Simulation summary

Formula  Space group  Functional  Mean atomic volume [A^3/atom]  measured
Zr5Pb3  P63/mcm  rev-vdW-DF2  23.4  volume = 23.04 Å³/atom (diffraction)
B11 ZrAg  -  PET-OMat (a learned potential that was trained on PBE), at its own relaxed structure and not DFT's  20.3  volume = 19.85 Å³/atom (diffraction)
scheelite-type PbWO4  I41/a  r2SCAN0  14.9  volume = 15.04 Å³/atom (290 K, diffraction)
perovskite KZnF3  -  optB86b-vdW  13.5  volume = 13.29 Å³/atom (diffraction)
cubic NaClO3  -  PET-OMat (a learned potential that was trained on PBE), at its own relaxed structure and not DFT's  14.9  volume = 14.12 Å³/atom (diffraction)
Ca4PrO(BO3)3  Cm, No. 8  r2SCAN+rVV10  12.7  volume = 13.05 Å³/atom (296 K, diffraction)
orthorhombic SnSe  Pnma, No. 62  HSE  27.7  SnSe (Fm-3m): volume = 27.27 Å³/atom (diffraction)
triclinic RuP4  -  PBE+D3  15.3  volume = 15.44 Å³/atom (diffraction)
β1-Ni3Si  -  vdW-DF3-opt2  10.6  -
CrSi  P213  vdW-DF3-opt2  12.0  volume = 12.33 Å³/atom (diffraction)
NbMn2  P63/mmc, No. 194  r2SCAN+D3  14.4  -
Tl2O  R-3m  GGA-PBE  25.3  volume = 22.51 Å³/atom (diffraction)
RbPb2Br5  I4/mcm, No. 140  GGA-PBE  35.2  volume = 32.05 Å³/atom (diffraction)
MnWO4  P2/c, No. 13  rVV10  11.6  volume = 11.50 Å³/atom (diffraction)
La4InSbS9  P41212, No. 92  HSE06+D3  23.9  volume = 24.90 Å³/atom (293 K, diffraction)
B2 YAu  Pm-3m, No. 221  rev-vdW-DF2  22.9  volume = 22.54 Å³/atom (diffraction)
AlB2-type TbB2  -  AM05  11.9  volume = 12.20 Å³/atom (diffraction)
AuTeI  P21/c, No. 14  GGA-PBE  37.7  volume = 32.36 Å³/atom (diffraction)
Y5Sn3  P63/mcm, No. 193  r2SCANh  28.6  volume = 28.03 Å³/atom (diffraction)
NaCl-type SrTe  -  HSEsol  36.3  -
Ca2Fe2O5  Pnma  optB88-vdW  12.4  volume = 12.40 Å³/atom (diffraction)
Heusler Mn2VGa  -  HSE06+D3  14.2  volume = 14.15 Å³/atom (diffraction)
Zr2SnC MAX phase  -  HSEsol  17.5  -
BaV2O5(SeO3)  Pnma, No. 62  HSEsol  13.8  volume = 14.02 Å³/atom (296 K, diffraction)